zeolite Li-ABW (LiAlSiO4·H2O): calculated and measured properties

Volume: calculated: the RPA on the volume (on r2SCAN's orbitals) 10.62 Å³/atom; DFT (r2SCAN) 10.54 Å³/atom; r2SCAN+rVV10 10.39 Å³/atom | experiment: 10.55 Å³/atom (diffraction)